First-principles data

With MEAM (force field), we obtain for CoFe2Mn in R-3m, No. 166 an elastic stiffness coefficient c44 of 43.37 GPa, a Poisson's ratio νH in the Hill approximation of 0.362, a polycrystalline P-wave velocity of 5.575 km s⁻¹, a polycrystalline transverse sound velocity of 2.591 km s⁻¹ and a θD from the mean sound velocity of 382.1 K. Calculations on a 2D form of ZrSSe with HSE06 (remark: doubtful) yield an EA of 5.0 eV. Calculations on TiZrBa2O6 in Pmm2, No. 25 (under biaxial strain of -0.5% in the (010) plane) with MACE-MPA-0 (machine-learned potential) yield a volume of 14 A^3/atom. With PBEsol, we obtain for WMnSrBaO6 in F-43m, No. 216 a volume of 13 A^3/atom. With PBE+D3(BJ), we obtain for SnZrHfS6 in P3m1, No. 156 (under biaxial strain of -1% in the (0001) plane) an electron band mass of 0.51 m0. Calculations on CrMg2SeO8 in Amm2, No. 38 with PBEsol yield a volume of 12 A^3/atom. With PBE0@PBE, we obtain for Sn3S5Se in P3m1, No. 156 (ε_[11-20] = +2%, uniaxial) a computed minimum direct energy gap of 2.499 eV. Experimentally, Si (Fd-3m) has a volume of 20.02 Å³/atom (298 K, diffraction). With r2SCAN, we obtain for diamond cubic Si a volume of 20 A^3/atom. With PET-OMat-S+D3(BJ) (machine-learned potential), we obtain for Al3Ga3P5As in P3m1, No. 156 a formation energy of -0.5 eV/atom. Calculations on a 2D form of TiWSe3Te (in-plane strain: +0.75%, biaxial) with PBE yield a density of electronic states g(E) within roughly 0.2 eV on either side of the Fermi level of 0.562 states/eV per atom, an elastic strain energy of 1.204 meV atom⁻¹ and a mean in-plane 2D stress (positive = tensile) of 0.797 N/m. With PBE+U, we obtain for Li2CoV3O10 in Pm a cell length a of 4.958 Å, a lattice constant b of 3.535 Å, a unit cell dimension c of 11.70 Å and a lattice angle β of the conventional cell of 93.50 °. With r2SCAN, we obtain for AlBSb2 in R3m, No. 160 a lowest optical phonon frequency at Γ (imaginary shown as negative) of 63.22 cm⁻¹.